{"compound": "BaMg2(PO4)2", "space_group": "R-3", "method": "DFT (r2SCAN)", "modulus of rigidity (G) [GPa]": 55.7, "Young's modulus of elasticity [GPa]": 135, "Poisson ratio (ν)": 0.21, "ρ_calc [g cm⁻³]": 3.97, "bulk modulus [GPa]": 65.5, "AU": 1.1}
{"compound": "BaPdMoO6", "space_group": "P312", "method": "DFT (r2SCAN)", "enthalpy of formation [eV per atom]": -1.87}
{"compound": "LiMnI3", "space_group": "C2/m", "method": "r2SCAN+U+rVV10", "mh* (DOS) [m_0]": 4.0, "NV (300 K) [cm^-3]": 2e+20, "E(VB) − E(VB−1) in the spin channel of the valence-band maximum [eV]": 0.00}
{"compound": "Ra2FeSbO6", "space_group": "Fm-3m", "method": "r2SCAN+U", "average electron effective mass [m_0]": 1.00}
{"compound": "La3Y2Co2", "space_group": "C2/m", "method": "DFT (r2SCAN)", "largest spin magnetic moment in an atom-centered sphere [Bohr magnetons]": 1.36}
{"compound": "Ti2Rh5Ge", "space_group": "Pbam", "method": "DFT (r2SCAN)", "Rh–Ge nearest-neighbor distance [Å]": 2.51, "Ti–Rh nearest-neighbor distance [Å]": 2.63}
{"compound": "BaIn2Se4", "space_group": "Cccm", "method": "hybrid DFT (HSE06)", "calculated energy band gap [eV]": 2.83, "experimental value": "BaIn2Se4 (Fddd): band gap = 2.62 eV (single crystal, 11 K, optical energy gap)"}
{"compound": "Ta4Cr", "space_group": "I4/m", "method": "DFT (r2SCAN)", "average interband ε₂ between 800 and 2500 nm": 44}
{"compound": "CaNb4O8", "space_group": "Cm", "method": "DFT (r2SCAN)", "modulus of rigidity (G) [GPa]": 98.3, "Young's modulus of elasticity [GPa]": 249, "Poisson ratio (ν)": 0.27, "ρ_calc [g cm⁻³]": 5.60, "bulk modulus [GPa]": 175, "AU": 0.14}
{"compound": "LaYCo2Sn2C", "space_group": "Cm", "method": "DFT (r2SCAN)", "EFG Vzz (C) [×10²¹ V/m²]": -3.63, "ηQ(C)": 0.16}
{"compound": "Tl3Bi2AsTe6", "space_group": "C2/m", "method": "r2SCAN+rVV10", "Te 5s electron count per atom (filled states)": 1.8, "occupied Te 5s band center relative to the valence band maximum [eV]": -10.91, "Te 5p electron count per atom (filled states)": 4.3, "occupied Te 5p band center relative to the valence band maximum [eV]": -2.37}
{"compound": "Sb3O4Cl", "space_group": "P2/c", "method": "DFT (r2SCAN)", "rate of change of the band gap with pressure [meV/GPa]": -71.8, "calculated volumetric deformation potential of the energy gap [eV]": 2.70, "calculated volume deformation potential of the minimum direct band gap [eV]": 2.21, "bulk modulus [GPa]": 37.6}